Simulation summary

Q: What does DFT (r2SCAN) give for the orthorhombic platinum nickel germanide PtNiGe2(010) surface (space group Pmn21, no. 31) (5.6 Å film)?
A: The work function is 4.65 eV.

Task: estimate the DFT (PBEsol) result for the rhombohedral PbSiGe2(11-20) surface (space group R3m, no. 160) (6.3 Å film).
Answer: work function 4.75 eV

Q: What does DFT (PBEsol) give for the (001) surface of PdSb2 (space group Pa-3) (6.5 Å film)?
A: The work function is 4.56 eV.

Q: What does DFT (PBEsol) give for the (001) surface of B20 CoSi (space group P213) (4.4 Å film)?
A: The work function is 4.71 eV.
When CoSi (P213) is measured, the work function is 4.87 eV (polycrystal).

Task: estimate the DFT (PBEsol) result for the L12 Fe3Ga(111) surface (6.2 Å film).
Answer: work function 4.99 eV

Q: What does AM05 give for the monoclinic Pb3Se2Te(010) surface (space group C2/c, no. 15) (6.6 Å film)?
A: The work function is 4.33 eV.

Q: What does DFT (r2SCAN) give for the MnP-type PdSi(100) surface (5.6 Å film)?
A: The work function is 5.00 eV.

Q: What does DFT (PBEsol) give for the (110) surface of HfTaC2 (space group P4/mmm) (4.5 Å film)?
A: The work function is 3.17 eV.

Task: estimate the rev-vdW-DF2 result for a film with its surfaces parallel to the (001) planes of nickel arsenide NiAs2 (about 9 Å thick).
Answer: work function 5.03 eV

Task: estimate the DFT (PBE) result for the (11-20) surface of rhombohedral RuCoAl4 intermetallic (space group R-3m, no. 166) (6.1 Å film).
Answer: work function 4.40 eV

Q: What does DFT (r2SCAN) give for the (110) surface of orthorhombic Ru3Ni intermetallic (space group Cmc21, no. 36) (4.5 Å film)?
A: The work function is 4.84 eV.

Task: estimate the DFT (PBE) result for the rhombohedral In2PSb(11-20) surface (space group R-3m, no. 166) (6.0 Å film).
Answer: work function 4.12 eV

Q: What does DFT (PBE) give for the (010) surface of Be3ZnO4 (space group Amm2) (10.2 Å film)?
A: The work function is 4.60 eV.

Q: What does DFT (PBE) give for a film with its surfaces parallel to the (100) planes of tungsten molybdenum silicide WMoSi4 (about 8 Å thick ({001} on the underlying tetragonal axes), with Ge for the outermost Si)?
A: The work function is 4.42 eV.

Q: What does DFT (PBEsol) give for a neutral S vacancy (next to 1 Nb and 2 W) in a sheet of NbW2S6 (27-atom cell)?
A: The work function is 5.68 eV.

Q: What does DFT (r2SCAN) give for the (100) surface of Ag2NiSn (space group P4/nmm) (6.3 Å film)?
A: The work function is 4.47 eV.

Task: estimate the DFT (PBEsol) result for the (001) surface of FeSb2 (space group Pnnm) (7.8 Å film) (remark: doubtful).
Answer: work function 4.36 eV

Task: estimate the DFT (r2SCAN) result for the FeSi-type AlPt(001) surface (7.3 Å film).
Answer: work function 4.57 eV

Q: What does DFT (PBE) give for the WC-type TaC(11-20) surface (space group P-6m2, no. 187) (10.7 Å film)?
A: The work function is 4.07 eV.
In the lab, TaC (Fm-3m) shows a work function of 3.93 eV (298 K).

Task: estimate the DFT (PBEsol) result for the β-NiAl(110) surface (6.1 Å film).
Answer: work function 4.82 eV
Experiment gives it a work function of 4.81 eV (CsCl structure (B2), (110) face, photoemission low-energy cutoff).

Q: What does DFT (PBE) give for the (100) surface of orthorhombic CoNiCu intermetallic (space group Imm2, no. 44) (6.1 Å film)?
A: The work function is 4.44 eV.

Q: What does AM05 give for a film with its surfaces parallel to the (001) planes of TaW2 intermetallic (about 14 Å thick ({110} on the underlying cubic axes))?
A: The work function is 4.47 eV.

Task: estimate the DFT (PBEsol) result for the fcc Ni(001) surface (8.7 Å film).
Answer: work function 5.06 eV
As measured, it has a work function of 5.22 eV ((001) face).

Task: estimate the r2SCAN+rVV10 result for the 1T-NiTe2(10-10) surface (space group P-3m1, no. 164) (6.7 Å film).
Answer: work function 5.16 eV
In experiments on NiTe2 (P-3m1), the work function is 4.5 eV (single crystal, (0001) face, 300 K, low-energy cutoff in two-photon photoemission).